Calculated properties

Crystal; Space group; System; Theory; Result; lab value
monoclinic TaMo3CN; Cm, monoclinic; -; DFT (r2SCAN); D(E) averaged from about 0.2 eV below to about 0.2 eV above E_F 0.518 states/eV per atom; -
rhombohedral silver antimony sulfide; R3m, rhombohedral; -; PBE0; computed smallest direct gap 2.236 eV; AgSbS2 (miargyrite, monoclinic, Cc): band gap 1.72 eV (powder, diffuse reflectance spectroscopy)
tetragonal potassium cadmium mercury iodide (K2CdHgI6); P4/mmm, tetragonal; at p = 4.5 GPa; DFT-PBEsol; volume 35.4 Å³/atom; -
InAlN2; P3m1; -; PET-OMat-S (machine-learned potential); volume 13.2 Å³/atom; -
orthorhombic indium silver oxide (InAg3O2); Cmme, orthorhombic; -; DFT-PBEsol; volume 18.0 Å³/atom; -
rhombohedral InGaBi2 intermetallic; R3m, rhombohedral; lattice parameters set to InGaSb2 values; DFT (LDA); "mean nearest-neighbour distance 2.664 Å; average distance from the Bi site to its 4 nearest neighbors 2.704 Å"; -
tetragonal ScMn4Al8 intermetallic; I4/mmm, tetragonal; +1% [100] uniaxial strain; DFT-PBEsol; "c lattice constant 4.862 Å; theoretical density 4.364 g/cm3; mean nearest-neighbour distance 2.543 Å; shortest center-to-vertex distance in the Al coordination polyhedron 2.494 Å; longest center-to-vertex distance in the Al coordination polyhedron 3.141 Å; average Poisson strain -0.179 %"; unstrained ScMn4Al8 (I4/mmm): a = 8.773, c = 5.063 Å (diffraction)
monoclinic magnesium zinc oxide (MgZn2O3); Cm, monoclinic; +1% [010] uniaxial strain; DFT-PBE; "lattice parameter a 11.90 Å; lattice constant b 3.330 Å; c lattice constant 7.720 Å; theoretical density 4.548 g/cm3; mean nearest-neighbour distance 1.996 Å; shortest center-to-vertex distance in the Zn coordination polyhedron 2.000 Å"; -